r²SCAN run on trigonal CaSiTeO6 in P312, #149, (2-1-12) surface plane finished: surface energy = 1.19 J/m²
phonons at Γ and the response to a field (r2SCAN+rVV10) run on orthorhombic GaMg2AgSe4 in Pmn2_1, #31, temperature: 900, bands: hse06, carriers: holes, doping: 19 finished: static permittivity, as AMSET was given it = 7.8, polar phonon's effective energy = 34 meV
r2SCAN+rVV10 run on chalcopyrite GaAgTe2 finished: lattice thermal conductivity along a at 300 K by the Boltzmann equation in r2SCAN = 1.59 W/(m K), lattice thermal conductivity along b at 300 K by the Boltzmann equation in r2SCAN = 1.59 W/(m K), lattice thermal conductivity along c at 300 K by the Boltzmann equation in r2SCAN = 1.53 W/(m K), free path beyond which half of the heat is carried at 300 K by the Boltzmann equation in r2SCAN = 42.9 nm, mean lattice thermal conductivity with one isotope of each element at 300 K by the Boltzmann equation in r2SCAN = 1.58 W/(m K), share of the heat-carrying phonons' scattering that is by four-phonon collisions at 300 K by the Boltzmann equation in r2SCAN = 26.6 % [measured: thermal conductivity = 1 W/(m K) (chalcopyrite, 300 K)]
r²SCAN run on Mg2HgS3 in Fdd2 finished: energy of formation = -1.16 eV per atom
r²SCAN run on rhombohedral RbBS2 in R-3c, #167 finished: calculated band gap = 3.18 eV
strained cells' levels (r2SCAN, without spin-orbit coupling) run on tetragonal BeHgTe2 in I-42d, #122 finished: holes' deformation potential = 1.9 eV
r2SCAN+rVV10 run on monoclinic ordered Sn0.5Ge0.5Te in Pm, #6 finished: lattice thermal conductivity along a at 300 K by the Boltzmann equation in r2SCAN = 2.19 W/(m K), lattice thermal conductivity along b at 300 K by the Boltzmann equation in r2SCAN = 2.93 W/(m K), lattice thermal conductivity along c at 300 K by the Boltzmann equation in r2SCAN = 2.19 W/(m K), free path beyond which half of the heat is carried at 300 K by the Boltzmann equation in r2SCAN = 8.8 nm, mean lattice thermal conductivity with one isotope of each element at 300 K by the Boltzmann equation in r2SCAN = 2.47 W/(m K), share of the heat-carrying phonons' scattering that is by four-phonon collisions at 300 K by the Boltzmann equation in r2SCAN = 13.0 %
r²SCAN run on rhombohedral Ag2GeTeO6 in R3, #146 finished: density = 6.60 g/cm³, energy above competing phases = -7 meV/atom, cohesive energy = 3.92 eV/atom
r²SCAN run on MgGaAl in I41/amd, (116) surface finished: surface energy = 0.63 J/m²
r2SCAN+U run on triclinic Li4Mn3FeB4O12 in P1, #1 finished: volume = 9.9 Å³ per atom
r²SCAN run on hexagonal Ga2BaO4 in P6_3, #173 finished: bulk modulus = 80 GPa
r2SCAN+rVV10 run on tetragonal Ni2HoGe2 in I4/mmm, #139 finished: bulk modulus = 137 GPa
r²SCAN run on tetragonal ZnPt3Hf2 in P4mm, #99, (110) surface plane finished: work function = 4.48 eV
GGA-PBEsol run on orthorhombic AlTi2Si3 in Amm2, #38, wavelength: 300, thickness: 10 finished: yellowness b* = 0.0, chroma C* = 0.0, share of sunlight that a flat surface absorbs = 46 %, transmittance of daylight through a film 10 nm thick = 19 %, width of the hyperbolic range of photon energy = 0.00 eV, contrast of the reflectance between polarisations at 300 nm = 6 points
r²SCAN run on orthorhombic Zn2MgSe3 in Cmc2_1, #36, temperature: 300, grain: 20 finished: lattice thermal conductivity in its best direction at 300 K by the Boltzmann equation in r2SCAN = 13.40 W/(m K), mean lattice thermal conductivity with one isotope of each element at 300 K by the Boltzmann equation in r2SCAN = 12.86 W/(m K), share of the heat-carrying phonons' scattering that is by four-phonon collisions at 300 K by the Boltzmann equation in r2SCAN = 15.0 %, free path beyond which half of the heat is carried at 300 K by the Boltzmann equation in r2SCAN = 173.2 nm, lattice thermal conductivity along a at 300 K by the Boltzmann equation in r2SCAN = 11.34 W/(m K), lattice thermal conductivity along b at 300 K by the Boltzmann equation in r2SCAN = 12.31 W/(m K) [measured: Zn2MgSe3 (alloy, P63mc): thermal conductivity = 2.287 W/(m K) (295 K, photopyroelectric calorimetry)]
r2SCAN+rVV10 run on monoclinic ordered AgGaTe1.5S0.5 in C2, #5, (11-1) surface plane finished: surface energy = 0.43 J/m²
derived from Berry phases for the Born charges (r2SCAN) run on Gd2ZrO5 in C2/c finished: largest principal Born charge of Zr = 6.20 e
r2SCAN+rVV10 run on PbTe2 in I4/mcm, (213) surface finished: work function = 4.90 eV
HSEsol run on triclinic Bi4O7 in P-1, #2 finished: volume = 15.1 Å³ per atom [measured: volume = 15.47 Å³/atom (diffraction)]
AMSET (on r2SCAN's bands) run on rhombohedral Sb2TeSe2 in R-3m, #166, wavelength: 780, thickness: 2500, diameter: 30, bias: 5, gap: HSE06, bands: semilocal, permittivity: 80 (remark: with an input set by hand) finished: mobility of electrons in the photodiode = 295.9 cm²/(V s), mobility of holes in the photodiode = 128.6 cm²/(V s)
r²SCAN run on LuMn6AlGe5 in P-6m2, (10-11) surface finished: surface energy = 1.37 J/m²
HSE06 run on hexagonal Sn3Sr2O8 in P6_3mc, #186 finished: calculated least direct gap = 3.75 eV
isotropic Eliashberg theory in r2SCAN run on trigonal In2Se in P-3m1, #164 finished: superconducting temperature by isotropic Eliashberg theory = 2.4 K
r²SCAN run on orthorhombic Al2InSc2 in Cmmm, #65 finished: net moment = 0.00 μB per atom